{"compound": "B2 O10 Pb4 S1", "space_group": "P2_1/c, #14", "system": "geometry optimized with r2SCAN", "measured": "band gap = 4.03 eV (monoclinic)", "method": "HISS", "calculated band gap [eV]": 4.71}
{"compound": "vacancy-ordered double perovskite Cs2TeBr6", "space_group": "Fm-3m, #225", "system": "r2SCAN+rVV10 optimized structure", "measured": "optical gap = 2.2 eV (optical)", "method": "HSE06", "calculated band gap [eV]": 2.51}